Calculated properties

In2S2Te (I41md) was studied in HSE06, where its calculated band gap equals 2.48 eV.

KLiMgO2 (C2/m) was studied in r²SCAN (remark: doubtful), where its hole mass (harmonic mean over directions) equals 2.876 m_e.

Within r²SCAN, Sr3Bi2O8 (R-3m) (remark: without LO-TO splitting) is found to have a highest zone-center phonon frequency of 731 cm-1.

Within rVV10, Hf3Te2SeH3I3 (Cm) is found to have a hole mass (harmonic mean over directions) of 0.662 m_e, a shear modulus (Hill average) of 21.09 GPa, a Young's modulus (Hill average) of 53.41 GPa, a highest zone-centre vibration of the computed cell of 970.5 cm⁻¹, an energy of mixing from HfTeHI and HfSeHI in the R3m structure of 1.260 meV/atom and a Poisson's ratio (Hill average) of 0.266.

In experiments on unstrained ZnGeAs2 (I-42d), the volume is 22.40 Å³/atom (diffraction). chalcopyrite zinc germanium arsenide (I-42d) (ε_biax = +1.2% in the (001) plane) was studied in PBEsol, where its volume equals 22.6 Å³/atom.

Within PBEsol on HSE06 bands+SOC, TiSi3C4 (Amm2) (+1.5% uniaxial strain along [010]) (remark: doubtful) is found to have an electron mobility at 300 K (across the stress, on average) of 706.7 cm²/(V s).

Within PBEsol, barium tellurite (P21/m) is found to have a shear modulus (Hill average) of 22.79 GPa, a Young's modulus (Hill average) of 59.26 GPa, a Poisson's ratio (Hill average) of 0.300, a longitudinal speed of sound in a polycrystal of 3.732 km/s and a transverse speed of sound in a polycrystal of 1.994 km/s.

YTlSe2 (P63/mmc) (ε_biax = +2% in the (0001) plane) was studied in HSE06, where its calculated smallest direct gap equals 2.640 eV.

Experimentally, PbO2 (plattnerite, P42/mnm) has a formation enthalpy of -0.9584 eV/atom (298.15 K). PbO2 (I41/amd) was studied in PBEsol, where its formation energy equals -0.82 eV/atom.

Within PBEsol, Ti4C2PS (P-6m2) is found to have a formation energy of -1.26 eV/atom.

WMnIrRh (I-4m2) was studied in PET-OMat-S (machine-learned potential) (remark: not the ground state), where its volume equals 14.2 Å³/atom.

MnPb4 (Im-3m) was studied in r²SCAN, where its elastic constant C44 equals 12.94 GPa, its largest spin moment on one atom equals 4.106 μB, its Poisson's ratio (Hill average) equals 0.325, its longitudinal speed of sound in a polycrystal equals 2.586 km/s, its transverse speed of sound in a polycrystal equals 1.318 km/s and its elastic Debye temperature equals 141.6 K.

Within r²SCAN, YGaAl3N5 (Imm2) (+1.5% biaxial strain in (100), no Poisson relaxation) is found to have an energy relative to the unstrained cell of 7.246 meV/atom and a mean in-plane stress, positive in tension of 6.287 GPa.

Experimentally, Ta2O5 (phase not stated) at ambient pressure has a static permittivity of 25 (298 K, approximate). B-Ta2O5 (C2/c) (at 6 GPa) was studied in r²SCAN, where its static dielectric constant equals 30.7.

Within PET-OMat-S+D3(BJ) (machine-learned potential), Li3SbSeS3 (Cm) is found to have a bulk modulus of 34 GPa.

Within OFR2, SrFe2O6 (P-31m) (remark: not the ground state) is found to have a net magnetic moment of 0.67 μB/atom.